crystal, space group, case, expt., theory, remark, calculated bandgap energy [eV]
C3Ge3SiSn3, Cm, -, -, DFT (r2SCAN), -, 0.0
Cd2SSe, P-4m2, -, -, evGW@r2SCAN, -, 1.9
W2Ga intermetallic, I4/mcm, -, -, TM, -, 0.0
ordered Sn0.2Si0.3Ge0.5, R3m, -, -, hybrid DFT (HSE06), -, 0.3
Ni2Al3 intermetallic, I4/mmm, -, -, rSCAN, -, 0.0
Al3ZnIn2, P4/mmm, -, -, WC+SOC, -, 0.0
V3Mo2Rh, P4/mmm, on the lattice of Ta3Mo2Rh, -, rSCAN, -, 0.0
BiS2, P-1, -, "BiS2 (monoclinic high-pressure phase, C2/m): band gap = 1.1 eV (powder, UV-Vis-NIR spectroscopy)", HSE06+D3(BJ), -, 1.7
Ba2La4OS7, R3m, -, -, hybrid DFT (HSE06), -, 3.5
Hg4SSeTe2, R3m, using the Cd4SSeTe2 cell parameters, -, r2SCAN+SOC, -, 0.0
TiPtRhZn intermetallic, I-4m2, using the TiPtNiZn cell parameters, -, hybrid DFT (HSE06), -, 0.0
potassium sodium vanadium oxide (KNa2VO4), I-42m, under 2.5 GPa pressure, -, DD-r2SCANH, -, 7.7
At3Sc, Cmcm, -, -, HSE06+D3(BJ), -, 1.9
AlAs2Ga5N4, P3m1, using the Ga5AlN4P2 cell parameters, -, hybrid DFT (HSE06), -, 0.0
thallium hafnium bromide, C2/m, -, -, hybrid DFT (HSE06), -, 4.0
VCu intermetallic, Cmmm, -, -, hybrid DFT (HSE06), -, 0.0
rhombohedral aluminium carbide, -, "(10-10) biaxial strain, ε = -2%", unstrained Al4C3 (R-3m): band gap = 3.0 eV (approximate value), TASK, -, 1.8
BaOsO3, Pm-3m, at 8 GPa, "BaOsO3 (Pm-3m) at ambient pressure: band gap = 0 eV (a metal, no gap)", hybrid DFT (HSE06), -, 0.0
magnesium peroxide, Pa-3, "-3% biaxial strain parallel to (001), zero out-of-plane strain", "MgO2 (Pa-3): optical gap = 4.41 eV (nanostructure, UV-Vis absorption)", r2SCAN+rVV10, -, 4.7
β-aluminium titanate, -, "(100) biaxial strain, ε = +0.75%", -, DD-r2SCANH, -, 6.0
magnesium orthosilicate, I-42d, -, "Mg2SiO4 (forsterite, Pnma): band gap = 7.8 eV", DFT-PBEsol, -, 4.6
HfNbCS, P-6m2, -, -, hybrid DFT (HSE06), -, 0.0
gold lanthanum oxide (AuLaO2), P63/mmc, -, -, hybrid DFT (HSE06), -, 1.3
silver aluminium sulfide, P3m1, -, "AgAlS2 (I-42d): band gap = 3.13 eV (single crystal, room-temperature gap)", DFT (r2SCAN), -, 2.3
ZrAu4 intermetallic, I4/m, using the TiAu4 cell parameters, -, DFT-PBEsol, -, 0.0
BiBr3Cl3Li2Rb, P1, "(100) biaxial strain, ε = +1%", -, hybrid DFT (HSE06), -, 4.5
cadmium zirconium nitride (CdZr3N), Pmmm, -, -, DFT-PBEsol, -, 0.0
strontium zirconium nitride (SrZrN2), R-3m, "(0001) biaxial strain, ε = +3.6%", -, GLLB-SC, -, 1.9
Pb3S2Se4Sn3, P-3m1, -, -, HISS+SOC, doubtful: the gap is so narrow that the bands may be crossed or inverted, 0.1
ordered Mg0.25Zn0.75Te, Amm2, -, "Mg0.25Zn0.75Te (alloy, F-43m): band gap = 2.4 eV (UV-vis-NIR transmittance)", hybrid DFT (HSE06), -, 2.4
Sr2LuWO6, C2/m, +2.25% shear strain between [100] and [010], -, AM05, -, 0.0
NbRh intermetallic, Cmmm, -, "NbRh (L1_0, P4/mmm): band gap = 0 eV (a metal, no gap)", DFT (r2SCAN), -, 0.0